DFT results

| formula | space group | case | experiment | functional | remark | result |
|---|---|---|---|---|---|---|
| pyrite-type zinc diselenide | - | - | - | HSE06@PBE | - | calculated band gap 1.63 eV |
| TaPtTe4 | P2/m | - | - | LDA | - | DOS near E_F (about ±0.2 eV) 0.609 states/eV per atom |
| MoReTe4 | - | freestanding sheet, +2.4% uniaxial strain along a shortest lattice vector | - | BLYP | - | DOS near E_F (about ±0.2 eV) 0.398 states/eV per atom |
| Ca2ZnF6 | Immm | - | - | GLLB-SC | - | calculated band gap 9.30 eV |
| InBN2 | P-6m2 | - | - | rev-vdW-DF2 | - | cell volume per atom 15.2 Å^3/atom |
| CsCl-type nickel monoaluminide | - | +2% uniaxial strain along [111] | unstrained NiAl (Pm-3m): volume = 11.96 Å³/atom (diffraction) | PBE | - | cell volume per atom 12.3 Å^3/atom |
| NbRu | P4/mmm | - | - | vdW-DF-C09 | - | average v_F 4.681 10⁵ m/s |
| MgZn3SnO6 | R3m | +0.5% uniaxial strain along [1-100] | - | SevenNet-l3i5 (machine-learned potential) | - | cell volume per atom 12.4 Å^3/atom |
| CoAuZn3 | P3m1 | - | - | MACE-MPA-0 (machine-learned potential) | without LO-TO splitting | highest phonon wavenumber at q = 0 (without LO–TO splitting) 220 1/cm |
| In2GeSiO7 | Cm | -1.5% biaxial strain in the (100) plane | - | PBEsol+D3(BJ) | - | calculated band gap 2.22 eV |
| SrAl2TiO6 | P4/mmm | - | - | rigid-ion Morse (force field) | - | cell volume per atom 10.4 Å^3/atom |
| Al3PAs2 | Imm2 | +1% uniaxial strain along [100] | - | PBEsol0 | - | calculated direct band gap 3.042 eV |
| SiO2 | C2 | +1% biaxial strain in the (001) plane | unstrained SiO2 (P42/mnm): optical gap = 8.75 eV (single crystal, 290 K, optical absorption threshold) | HSE06@PBE | - | calculated direct band gap 7.400 eV |
| Co3Pd | C2/m | - | - | EAM (force field) | - | cell volume per atom 12.3 Å^3/atom |
| Sr2ZnN2 | I4/mmm | +2% biaxial strain in the (001) plane | - | HSE06@PBE | - | calculated direct band gap 1.794 eV |
| ZrSiGe2 | P-4m2 | - | - | PBE | without LO-TO splitting | highest phonon wavenumber at q = 0 (without LO–TO splitting) 314 1/cm |